r2SCAN+D3(BJ) run on C24H22N2O4 [P-1], pressure: 1.5 GPa (remark: doubtful) finished: orientationally averaged effective hole mass (harmonic average) = 1.940 m₀
PBEsol run on AgRh7 [R-3m] finished: average volume per atom = 13.9 Å³/atom
HSE06 run on CaCoGa2Ni [P42/mmc], with the lattice vectors of CaCoNiSi2 finished: electronic DOS in a window of about ±0.2 eV centered on the Fermi energy = 0.370 states/eV per atom
M06-SX run on AsF6LiRb2 [Fm-3m], [001] axis strained uniaxially by -3.6% finished: calculated bandgap = 6.58 eV
SCAN run on ordered Zn2Sn0.5Si0.5O4 [P3m1] finished: calculated minimum direct band gap = 1.910 eV
AM05 run on Fe3Ge [Fm-3m], spins ferromagnetic finished: net magnetization = 1.29 μB/atom [experiment: Fe3Ge (Fm-3m): saturation moment per atom 1.323 μB (saturation magnetisation)]
PET-OMat-S (machine-learned potential) run on Ag5CuSn2 [Pm], [001] axis strained uniaxially by -0.5% finished: strain energy E_s = 0.037 meV/atom, uniaxial stress (tension positive) = -0.154 GPa
OFR2 run on Pt6SnTa [P4/mmm], -1.5% (001) biaxial strain finished: average volume per atom = 15.7 Å³/atom